Na3SbTe4 (Cmmm) by PET-MAD-S 1.6 (machine-learned potential) (remark: doubtful: it relaxed to a cell whose proportions differ from the given one's by over 8%) => cell volume per atom 29.5 Å3/atom
SnIn2Cu2Sb (R3m) by optB86b-vdW => cell volume per atom 22.0 Å3/atom
cubic perovskite BiAlO3 (Pm-3m) by DFT (PBEsol) => cell volume per atom 10.6 Å3/atom
Al5Co2 (P6_3/mmc), +1.6% biaxial strain in the (11-20) plane by EAM (force field) (remark: doubtful: the cells may differ in a second way, such as a distortion that only some of them made, so their differences needn't come from the stated change) => cell volume per atom 13.5 Å3/atom; vs observed: unstrained Al5Co2 (P63/mmc): volume = 13.67 Å³/atom (diffraction)